DFT results

GaCmO$_3$ [Pnma] was studied in r²SCAN, where its volume per atom equals 11.5 Å³/atom. Within r²SCAN+rVV10, C4H10N10O8P2Zn3 [C2/c] is found to have a volume per atom of 9.6 Å³/atom. Experimentally, it has a volume of 9.92 Å³/atom (296 K, diffraction). Within r²SCAN+rVV10, C$_{22}$H$_{17}$P [P2$_1$] is found to have a volume per atom of 9.5 Å³/atom. Fe$_3$Bi$_3$Sr$_6$BaO$_{16}$ [I4mm] was studied in r²SCAN+U, where its volume per atom equals 15.4 Å³/atom. Within r²SCAN+rVV10, potassium diiodoaurate [R$\bar{3}$m] is found to have a volume per atom of 51.4 Å³/atom. Within r²SCAN, the strontium silver rhodium fluoride SrAg$_2$RhF$_8$ [P2/m] is found to have a volume per atom of 14.2 Å³/atom. Within r²SCAN, PuAg$_3$Br$_2$F$_6$ [C2/m] is found to have a volume per atom of 19.8 Å³/atom. C$_{16}$H$_{15}$NO$_8$ [P$\bar{1}$] was studied in r²SCAN+rVV10, where its volume per atom equals 8.7 Å³/atom. Within r²SCAN, Ac2MgNbO6 [P21/c] is found to have a volume per atom of 13.4 Å³/atom. the Mg-Mn-Au compound MgMn$_2$Au$_8$ [C2/m] was studied in r²SCAN, where its volume per atom equals 17.0 Å³/atom. Within r²SCAN, the Ta-Nb compound TaNb$_8$ [I4/mmm] is found to have a volume per atom of 18.0 Å³/atom. the iridium gallium boride Ir$_3$Ga$_2$B [Pmm2] was studied in r²SCAN, where its volume per atom equals 13.2 Å³/atom. the barium plutonium oxide Ba$_2$PuO$_3$ [Cmc2$_1$] was studied in r²SCAN, where its volume per atom equals 23.1 Å³/atom. Within r²SCAN, the sodium thallium aluminum oxide Na$_2$TlAlO$_4$ [I$\bar{4}$] is found to have a volume per atom of 14.3 Å³/atom. RbBaNbS4 [P21/m] was studied in r²SCAN+rVV10, where its volume per atom equals 30.7 Å³/atom. InAg$_2$SbSe$_4$ [I$\bar{4}$m2] was studied in r²SCAN, where its volume per atom equals 23.1 Å³/atom.